crystal  symmetry  system  lab value  theory  remark  result
trigonal BaMgCu₂P₂  P3̄m1, trigonal  +0.5% (112̄0) biaxial strain  -  GGA-PBEsol  -  density of states within about 0.2 eV of the Fermi energy 0.112 states/eV per atom; E(ε) − E(0) 0.451 meV per atom; mean in-plane normal stress in the tension-positive convention 0.775 GPa
orthorhombic GaAl₄N₅  Imm2, orthorhombic  -  -  r²SCAN  -  largest Ga–ligand distance in the first coordination shell 1.956 angstrom
tetragonal Ti₂ZrRh  P4/mmm, tetragonal  -  -  HSE  -  calculated electronic band gap 0.00 eV
CaF2-type NiSi₂  -  -  -  optB86b-vdW  without LO-TO splitting  maximum zone-center phonon frequency (no LO-TO splitting) 317 cm-1
monoclinic B₂Al₂PAs₃  Cm, monoclinic  -  -  r2SCAN+D3(BJ)  -  minimum optical phonon frequency ω_min at the Γ point (imaginary modes negative) 85.83 cm-1
Ba2LaNbO6  R-3  +1.6% biaxial strain in the (0001) plane  -  r²SCAN  -  out-of-plane strain normal to (0001) -1.456 %
Na2YScS4  P-3m1  -  -  HSE  -  calculated minimum direct energy gap 3.507 eV
layered LiCrO2  R-3m  -  ordered moment 2.68 μB (for Cr, give or take 0.13)  SOGGA11  -  maximum spin magnetic moment on a single atom 2.785 μB
Fe5As  Cmmm  -  -  LDA  doubtful: it includes the strain energy of another functional's geometry  ΔHf -0.04 eV atom⁻¹
orthorhombic Hf₂TiCoV₄Ge₄  Amm2, orthorhombic  -  -  PET-OMat-S (machine-learned potential)  -  Debye characteristic temperature from elastic data 304.7 K
cubic BeZn₃S₄  P4̄3m, cubic  -  -  PET-OMat-S (machine-learned potential)  -  mean atomic volume 18.6 Å³ per atom
cubic VPt₂Al  Fm3̄m, cubic  -  -  AM05  -  density of states within about 0.2 eV of the Fermi energy 1.202 states/eV per atom; mean carrier speed at the Fermi energy 2.532 10⁵ m/s; spin polarisation in the vicinity of the Fermi level 45.51 %; maximum spin magnetic moment on a single atom 1.411 μB
trigonal Zr₂SnPtSe₈  P3m1, trigonal  +3% (0001) biaxial strain  -  r2SCAN+D3(BJ)  -  E(ε) − E(0) 19.18 meV per atom; mean in-plane normal stress in the tension-positive convention 3.986 GPa
hexagonal TiSiC₂  P6₃mc, hexagonal  -  -  GGA-PBEsol  -  directional harmonic mean hole mass ⟨1/mh*⟩⁻¹ 0.693 m0; arithmetic mean of the Voigt and Reuss shear moduli 76.40 GPa; Young's modulus E in the Hill approximation 201.7 GPa; elastic stiffness c11 344.6 GPa; elastic stiffness c12 125.0 GPa
trigonal Pt₇Ni₂  P3̄1m, trigonal  -  -  r²SCAN  -  minimum optical phonon frequency ω_min at the Γ point (imaginary modes negative) 63.08 cm-1
tetragonal LaScTe  P4/nmm, tetragonal  -  -  GGA-PBEsol  -  out-of-plane (c-axis) ρλ product 30.60 10⁻¹⁶ Ω m²; Voigt-Reuss-Hill Poisson ratio ν_VRH 0.298; polycrystalline P-wave velocity 4.175 km/s; polycrystalline transverse sound velocity 2.240 km/s; Debye characteristic temperature from elastic data 248.5 K
tetragonal RhCu₂Al₄  I4/mmm, tetragonal  -  -  r²SCAN  -  electrical resistivity at 300 K 12.2 micro-ohm cm
Ra2LuBiO6  C2/m  on the lattice of Ra2LaBiO6  -  GGA-PBEsol  doubtful  ε(0) 51.8
tetragonal RhPd₃  I4/mmm, tetragonal  -  -  r2SCAN+rVV10  -  net spin moment 0.00 μ_B/atom
Co2NbSi2  I4/mmm  +1.6% biaxial strain in the (100) plane  -  BLYP  -  density of states within about 0.2 eV of the Fermi energy 0.511 states/eV per atom
tetragonal HfPd₂Cu  I4/mmm, tetragonal  -  -  r²SCAN  -  minimum optical phonon frequency ω_min at the Γ point (imaginary modes negative) 135.1 cm-1
tetragonal Pt₅Au  P4/mmm, tetragonal  +1.2% (001) biaxial strain  -  r2SCAN+SOC  -  density of states within about 0.2 eV of the Fermi energy 1.229 states/eV per atom; E(ε) − E(0) 2.568 meV per atom; mean in-plane normal stress in the tension-positive convention 2.059 GPa
2H-MoTe2  P63/mmc  -  band gap 1.0 eV (2H, indirect, bulk)  HSE12s  -  calculated electronic band gap 1.09 eV
orthorhombic BaSc₂Te₄  Cccm, orthorhombic  -  -  r2SCANh+SOC  -  calculated minimum direct energy gap 2.342 eV